| Crystal | Symmetry | Case | Theory | Calculated band gap [eV] | lab value |
|---|---|---|---|---|---|
| orthorhombic K₄HfCS₆(010) surface | Imm2 | 11.3 Å film | rSCAN | 2.06 | - |
| monoclinic TeSeO₆ | P2₁/c | - | HSE06@PBE | 2.00 | - |
| SiSSe | P3m1 | - | HSE06 | 1.34 | - |
| ZrO2 | P42/nmc | (100) surface, 9.0 Å film | PBE0@PBE | 5.63 | bulk ZrO2 (tetragonal, P42/nmc): band gap = 5.8 eV |
| Bi2O2Te | I4/mmm | (101) surface, 7.6 Å film | PBE+D4 | 0.98 | - |
| tetragonal CaGeN₂ | I4̄2d | - | PBE+D3(BJ) | 2.64 | - |
| Mg₃H₂Cl₄ | - | slab model of the (100) surface, about 7 Å thick (on the ordered crystal's own axes), with I for the outermost Cl | HSE06@PBE | 3.37 | - |
| orthorhombic GeSi₂(010) surface | Imm2 | 17.7 Å film, hydrogen-capped | HSE06@PBE | 1.37 | - |
| 2H-gallium antimonide | - | - | HSE06@PBE | 0.68 | GaSb (P63mc): band gap = 0.84 eV (nanostructure, monochromated valence EELS onset) |
| trigonal CoNi₂Si₆(112̄0) surface | P3̄m1 | 7.6 Å film | LDA | 0.00 | - |
| orthorhombic nickel monosilicide(001) surface | Pnma | 11.2 Å film | revPBE | 0.00 | bulk NiSi (Pnma): band gap = 0 eV (a metal, no gap) |
| bcc tungsten(110) surface | - | 11.2 Å film | rev-vdW-DF2 | 0.00 | bulk W (Im-3m): band gap = 0 eV (a metal, no gap) |